At the HISS level, an ultrathin sheet of Ga5In3S4Se4 (No. 6) (layer number N = 1) shows a computed Eg (direct) of 3.057 eV and a hole eff. mass (directional harmonic avg.) of 2.914 m0.
At the WC level, Mg2Se4TeZn3 (No. 160) shows a computed Eg (direct) of 0.594 eV.
At the vdW-DF-cx level, the (100) ordered Cd0.5Zn0.5O surface (No. 33) (film 8.8 angstroms in thickness) shows a computed Eg (direct) of 0.669 eV.
At the GW (G0W0@PBEsol) level, the (11-20) AsLaSSr surface (No. 160) (film 8.6 angstroms in thickness) shows a computed Eg (direct) of 2.226 eV.
At the WC level, Cl4HNa5 (No. 139) shows a computed Eg (direct) of 4.442 eV.
According to HSE06, the (11-20) Cd3Mg2S4Se surface (No. 160) (film 6.2 angstroms in thickness) has a computed Eg (direct) of 3.076 eV.
At the HISS level, the (100) AlIn4PSb4 surface (No. 44) (film 4.4 angstroms in thickness) shows a computed Eg (direct) of 2.033 eV.
At the HSE06 level, FrHgLiSe2 (No. 119) shows a computed Eg (direct) of 1.673 eV.
At the HISS level, the (110) surface of Rb2PdF3Cl (Amm2) (7.1 Å film) shows a computed Eg (direct) of 5.121 eV.
At the HISS level, the (100) B2GaP3 surface (No. 44) (film 10.1 angstroms in thickness) shows a computed Eg (direct) of 2.116 eV.
According to HISS, the (100) CSi2Sn surface (No. 42) (film 5.5 angstroms in thickness) has a computed Eg (direct) of 1.110 eV.
At the HSEsol level, As2Li3Y (No. 164) shows a computed Eg (direct) of 1.743 eV.
According to r2SCAN, GaReSi (No. 129) has a computed Eg (direct) of 0.940 eV.
According to OFR2, the (001) BiCa2Na3O6 surface (No. 70) (film 10.0 angstroms in thickness) has a computed Eg (direct) of 1.805 eV.
At the LDA level, the (010) surface of InGa2BAs4 (Cm) (9.8 Å film) shows a computed Eg (direct) of 0.862 eV.
At the LDA level, the (001) surface of Cs2ZrCl4Br2 (C2/m) (12.2 Å film) shows a computed Eg (direct) of 3.215 eV.
At the HSE06 level, the (010) F7SrTa surface (No. 11) (film 10.8 angstroms in thickness) shows a computed Eg (direct) of 7.511 eV.
According to HSE06, the (11-20) AlO6ScY2 surface (No. 148) (film 8.2 angstroms in thickness) has a computed Eg (direct) of 5.165 eV.
At the HSE12 level, the (010) Se2TeZn3 surface (No. 9) (film 12.3 angstroms in thickness) shows a computed Eg (direct) of 2.876 eV.
According to r2SCAN+D3(BJ), ordered ZnS0.8Te0.2 (No. 82) has a computed Eg (direct) of 2.443 eV.
At the HSE06 level, the (11-20) CGe9 surface (No. 160) (film 3.9 angstroms in thickness) shows a computed Eg (direct) of 1.142 eV.
At the LDA level, the (010) CaSe3Sn2 surface (No. 12) (film 12.7 angstroms in thickness) shows a computed Eg (direct) of 0.592 eV.
At the HSE06 level, the (11-20) As2AuBa2Cu surface (No. 187) (film 4.4 angstroms in thickness) shows a computed Eg (direct) of 1.417 eV.
According to r2SCAN+rVV10, an ultrathin sheet of Cl2O2W (No. 9) (layer number N = 1) has a computed Eg (direct) of 2.609 eV. When bulk Cl2O2W (Cc) is measured, the band gap is 2.8 eV (UV-vis diffuse reflectance).
According to LDA, ordered Ga0.4Al0.6N (No. 139) has a computed Eg (direct) of 2.789 eV. Experiment gives Ga0.4Al0.6N (alloy, wurtzite, P63mc) a band gap of 4.72 eV (film, 295 K, optical transmission).
According to HSE06, the (010) surface of AgInSTe (Cc) (4.3 Å film) has a computed Eg (direct) of 2.665 eV.
According to HSE06, the (10-10) Al3AsSb2 surface (No. 186) (film 11.0 angstroms in thickness) has a computed Eg (direct) of 1.336 eV.
According to HISS, the (010) surface of AcCN2F (P21/m) (6.2 Å film) has a computed Eg (direct) of 5.080 eV.
According to HISS+SOC, the (11-20) AlLaO6W surface (No. 149) (film 10.1 angstroms in thickness) has a computed Eg (direct) of 5.052 eV.
According to HSE06, the (001) O3SrZr surface (No. 15) (film 8.3 angstroms in thickness) has a computed Eg (direct) of 5.063 eV.
According to HSE06, the (001) pyrite-type N2Sn surface (film 10.2 angstroms in thickness) has a computed Eg (direct) of 1.622 eV.
At the HSE06 level, As2Cd2Ra (No. 164) shows a computed Eg (direct) of 0.692 eV.